Computed values

1. Y4FeRuCo2 (Pm), +1.5% biaxial (010) strain at constant perpendicular cell length: PBEsol+DMFT largest lasting moment of a d shell in the paramagnet 0.990 μB, largest instantaneous moment of a d shell 2.014 μB, mass enhancement of the quasiparticles 1.716
2. MnB2 (P6/mmm): GGA-PBEsol (remark: not the ground state) bulk modulus 283 GPa [observed: bulk modulus = 169.9 GPa (powder, X-ray diffraction in a diamond anvil cell)]
3. InGeTe3 (P-31m): N12-SX computed smallest direct gap 1.284 eV
4. LaTiFe2Ge2 (P-3m1): WC computed band gap 0.0 eV
5. KB2SbO6 (R-3): HSE volume 13 Å³/atom [observed: KB2SbO6 (Cc): volume = 12.15 Å³/atom (293 K, diffraction)]
6. L12 Fe3Ga (Pm-3m): HSE magnetic moment 2.0 μB/atom
7. Ni3Si (Fm-3m), at the lattice parameters of Fe3Si: r2SCAN+rVV10 density of states within about 0.2 eV of the Fermi level 0.687 states/eV per atom, mean Fermi velocity 4.478 10⁵ m/s, largest spin moment on one atom 0.000 μB
8. InP, [001]–[110] shear strain: +6.75%: optB86b-vdW (remark: doubtful: the gap is so narrow that the bands may be inverted) electron effective mass 0.04 m_e [observed: unstrained InP (F-43m): electron mass = 0.077 m_e (at Γ)]